Ga2MgSrZn in I-4m2 (P = 3 GPa) was studied in r²SCAN, where its change in volume equals -5.118 %.
AlO4V in F-43m (P = 6 GPa) was studied in MS2, where its calculated smallest direct gap equals 4.155 eV.
Within LDA, Mg2S5SeZn4 in P3m1 is found to have a calculated smallest direct gap of 1.530 eV.
Within r2SCAN+D3(BJ), S2Zr in R-3m (-3% (0001) biaxial strain) is found to have an energy relative to the unstrained cell of 22.99 meV/atom and a mean in-plane stress, positive in tension of -5.462 GPa.
Within BEEF-vdW, Ga4N3Sb in P3m1 is found to have a density of states within about 0.2 eV of the Fermi level of 0.137 states/eV per atom.
K2Na2O4Si in C2/m was studied in WC, where its volume equals 13.7 Å³ per atom.
Within PET-OMat-S+D3(BJ) (machine-learned potential), CsH4K3 in I4/mmm is found to have an elastic constant C44 of 8.16 GPa, a Poisson's ratio (Hill average) of 0.211, a longitudinal speed of sound in a polycrystal of 3.534 km/s, a transverse speed of sound in a polycrystal of 2.139 km/s and an elastic Debye temperature of 242.0 K.
Within LDA, NbSiV in P4/nmm (remark: doubtful: it includes the strain energy of another functional's geometry) is found to have an energy of formation of -0.65 eV per atom.
Within HSE, InLa6Sn3 in Pmm2 (remark: doubtful: it relaxed to a cell whose proportions differ from the given one's by over 8%) is found to have a density of states within about 0.2 eV of the Fermi level of 0.754 states/eV per atom.
Within r²SCAN, RaSSrTe in R3m (uniaxial [0001] strain of +1%) is found to have a volume of 37.0 Å³ per atom.
Within GGA-PBEsol, HfInNbTi in P4mm is found to have a lowest optical phonon at the zone centre (negative if imaginary) of 116.8 cm⁻¹.
Within GGA-PBEsol, S2Se2Sn7Te3 in R-3m is found to have a calculated band gap of 0.00 eV.
Ce2Co2Si5Ge in Amm2 was studied in r²SCAN, where its mean distance from Si to its nearest neighbour equals 2.238 Å.
pyrite-type O2Pb in Pa-3 was studied in r²SCAN (remark: without LO-TO splitting), where its top optical phonon equals 555 cm⁻¹. Measurements on O2Pb (P42/mnm) find a highest zone-centre phonon of 653 cm⁻¹ (Raman).
Within HSE, BiF6K in P312 is found to have an energy of formation of -2.26 eV per atom.
B19 PtTi in Pmma was studied in vdW-DF3-opt1, where its density of states within about 0.2 eV of the Fermi level equals 1.002 states/eV per atom and its mean Fermi velocity equals 3.407 10⁵ m/s.
Within GGA-PBEsol, AuSbSn in P3m1 is found to have an energy of formation of -0.11 eV per atom.
Within r2SCAN+SOC, Br3IRb4 in Cmmm is found to have a mean electron mass of 0.38 electron masses.
Hf3ScTi2 in Amm2 was studied in r²SCAN, where its mean distance from Hf to its 12 nearest neighbours equals 3.093 Å.
Within GGA-PBEsol, N2TaTi in Pmn21 (same cell size and shape as TaWN2) is found to have a resistivity at 300 K of 79.2 μΩ cm.
Al4BaSr in Imm2 was studied in r²SCAN, where its volume equals 26.3 Å³ per atom.
Within SevenNet-0 (machine-learned potential), Al2Cd3Se6 in R3 is found to have a bulk modulus of 23 GPa.
Within PET-OMAD-S (machine-learned potential), AlSiTi in P-62m is found to have a volume of 14.8 Å³ per atom.
Within r²SCAN, Ag4Ni in C2/m (remark: doubtful) is found to have a net moment of 0.10 μB per atom.